When CaZnO2 [#12] is calculated with DFT (PBEsol) (remark: doubtful), the hole mass (harmonic mean over directions) is 1.140 m_e.
We ran PET-MAD-S 1.6+D3(BJ) (machine-learned potential) on Cs4Au6S5 [P31m] (+4.5% biaxial strain in the (0001) plane, other dimensions held) and found that its energy relative to the unstrained cell is 13.32 meV/atom and its mean in-plane stress, positive in tension is 1.300 GPa.
When Cu2S [Fm-3m] is calculated with SevenNet-l3i5 (machine-learned potential), the shear modulus (Hill average) is 13.31 GPa, the Young's modulus (Hill average) is 38.32 GPa, the elastic constant C11 is 113.5 GPa, the elastic constant C12 is 102.2 GPa and the elastic constant C44 is 23.39 GPa.
When Pt2Bi [#129] is calculated with DFT (PBE), the volume is 20.1 Å³/atom.
When LiMnSnO4 [#74] is calculated with DFT (r2SCAN), the largest spin moment on one atom is 3.750 μB.
When CGeSi4 [#156] is calculated with DFT (r2SCAN), the density is 3.167 g/cm³, the mean distance to the nearest neighbour is 2.174 Å, the lattice constant a is 3.628 Å, the lattice constant c is 9.064 Å and the mean distance from the C site to its 4 nearest neighbours is 2.127 Å.
In the lab, ZrC (Fm-3m) shows a volume of 12.98 Å³/atom (298 K, diffraction). We ran PET-OMat-S (machine-learned potential) on rock-salt zirconium(IV) carbide and found that its volume is 13.1 Å³/atom.
We ran DFT (PBEsol) on AgGaSeTe [#156] (uniaxial [0001] strain of -0.8%) and found that its mean transverse strain is 0.342 %.
When HfNbCN [#187] is calculated with PET-OMAD-S (machine-learned potential), the energy of formation is -1.00 eV/atom.
When Ta2MoVC4 [#12] (under biaxial strain of +2% in the (001) plane, other dimensions fixed) is calculated with DFT (PBE), the density of states within about 0.2 eV of the Fermi level is 0.407 states/eV per atom, the energy relative to the unstrained cell is 19.29 meV/atom and the mean in-plane stress, positive in tension is 14.01 GPa.
We ran DFT (LDA) on a sheet of ReMoS2Se2 (remark: doubtful) and found that its work function is 4.45 eV.
We ran hybrid DFT (HSE06) on a sheet of WMoO6 (remark: doubtful) and found that its electron affinity is 7.91 eV.
We ran DFT (PBEsol) on Cu4InGa3O8 [#164] (+2% (10-10) biaxial strain) (remark: doubtful) and found that its hole mass (harmonic mean over directions) is 1.806 m_e.
We ran DFT (PBE) on HfZrS4 [#10] (+1% (100) biaxial strain) and found that its hole mass (harmonic mean over directions) is 0.655 m_e.
We ran DFT (r2SCAN) on Pd3ZnO4 [#223] and found that its density of states within about 0.4 eV of the Fermi level is 0.173 states/eV per atom.
When LaY5Al2O12 [#8] ([001]–[010] shear strain: +3.38%) is calculated with DFT (r2SCAN), the mean distance to the nearest neighbour is 1.993 Å, the shortest distance from Al to its first shell of neighbours is 1.760 Å and the longest distance from Al to its first shell of neighbours is 1.782 Å.
When a sheet of molybdic anhydride (MoO3) is calculated with hybrid DFT (HSE06), the ionization energy is 9.55 eV.
When In3N2Sb [#119] is calculated with LDA (VWN), the density of states within about 0.2 eV of the Fermi level is 0.302 states/eV per atom.
When vanadium dibromide (VBr2) [#164] (keeping the VI2 lattice) is calculated with DFT (PBEsol), the largest spin moment on one atom is 2.534 μB.
When Sr2CrHfO6 [#225] is calculated with DFT (PBEsol), the theoretical band gap is 0.00 eV.
When GeSi2N4 [#9] is calculated with MACE-MPA-0 (machine-learned potential), the volume is 10.4 Å³/atom.
When AlBNAs [P3m1] is calculated with LAK, the theoretical band gap is 1.02 eV.
Experimentally, MgZnO2 (alloy, P63mc) has a band gap of 4.5 eV (film). When MgZnO2 [#122] is calculated with DFT (PBE), the theoretical smallest direct gap is 2.050 eV.
When HgCd2ZnO4 [P3m1] is calculated with DFT (PBEsol), the density is 7.563 g/cm³, the mean distance to the nearest neighbour is 2.099 Å, the lattice constant a is 3.467 Å, the lattice constant c is 11.70 Å and the mean distance from the Hg site to its 4 nearest neighbours is 2.233 Å.
When GeSi5N8 [#6] (-3% (001) biaxial strain) is calculated with DFT (PBEsol), the mean electron mass is 0.79 m_e.
We ran DFT (r2SCAN) on Ge4Se3S [#7] (remark: doubtful: it includes the strain energy of another functional's geometry) and found that its energy relative to the Pm order is -0.514 meV/atom.
When a sheet of moly disulfide (MoS2) (+1% uniaxial strain along the shortest lattice vector, other dimensions fixed) is calculated with PBE0@PBE, the electron affinity is 3.71 eV.
We ran DFT (PBEsol) on K2SbNbO6 [#6] ([100]–[010] shear strain: +4.5%) (remark: doubtful: it relaxed to a cell whose proportions differ from the given one's by over 8%) and found that its mean electron mass is 0.25 m_e.
When AlInGa6P2As6 [#8] ([100]–[010] shear strain: +2.25%) is calculated with DFT (LDA), the energy relative to the unstrained cell is 1.653 meV/atom and the shear stress is 1.062 GPa.
We ran MACE-MPA-0 (machine-learned potential) on NaCl-type lutetium monobismuthide (uniaxial [111] strain of -0.8%) and found that its lowest optical phonon at the zone centre (negative if imaginary) is 111.5 cm⁻¹.
When ZnCdSi2O6 [#8] (+1.5% (010) biaxial strain) is calculated with PET-OMat-S (machine-learned potential), the volume is 10.2 Å³/atom.
We ran DFT (PBE) on Zn3SO2 [Cmc21] (+1% biaxial strain in the (001) plane) and found that its longest distance from Zn to its first shell of neighbours is 2.034 Å and its strain normal to the (001) plane is -0.824 %.